DFT results

PET-OMat-S (machine-learned potential) gives Ta3Ti2W3 [Immm] a bulk modulus of 190 GPa.
MACE-MPA-0 (machine-learned potential) gives Co2Cu2Ni [P-1] (P-1 order with 61% unlike pairs) a bulk modulus of 173 GPa.
PET-OMAD-S (machine-learned potential) predicts that cubic Ca-La-Au-Cu compound CaLaAuCu [#216] has a bulk modulus of 58 GPa.
PBEsol gives HfZrAg [P4/mmm] a bulk modulus of 119 GPa.
HSE06 gives tetragonal cesium cadmium fluoride (Cs2CdF4) [#139] (on the lattice of Cs2MnF4) a bulk modulus of 51 GPa.
r2SCAN gives tetragonal cadmium antimonide (CdSb2) [#98] a bulk modulus of 34 GPa.
MACE-MPA-0 (machine-learned potential) predicts that monoclinic Ca-Li compound Ca5Li2 [#15] (remark: doubtful) has a bulk modulus of 15 GPa.
PBEsol gives rhombohedral CdScPS [#160] (on the lattice of CdInPS) a bulk modulus of 62 GPa.
PET-OMat-S (machine-learned potential) predicts that Ti4ZnSiC2 [P-6m2] has a bulk modulus of 136 GPa.
HSE06 predicts that MoWC2 [P-6m2] has a bulk modulus of 408 GPa. Experiment gives Mo0.5W0.5C (alloy, P-6m2) a bulk modulus of 399.9 GPa (in situ high-pressure XRD).
PET-OMat-S (machine-learned potential) predicts that orthorhombic La-Ag-Au-In compound La2AgAuIn4 [#38] has a bulk modulus of 60 GPa.
PBEsol predicts that cubic zirconium gold sulfide (ZrAu3S4) [#215] has a bulk modulus of 31 GPa.
SevenNet-0 (machine-learned potential) gives BaCaMnZn2As2O2 [I4mm] a bulk modulus of 58 GPa.
PBEsol predicts that V2CrFe [Fm-3m] (on the lattice of V2MoFe) has a bulk modulus of 172 GPa.
PET-OMat-S (machine-learned potential) gives orthorhombic Zn4SeSTe2 [#40] a bulk modulus of 51 GPa.
EAM (force field) gives tetragonal Ta-W compound TaW4 [#87] a bulk modulus of 280 GPa.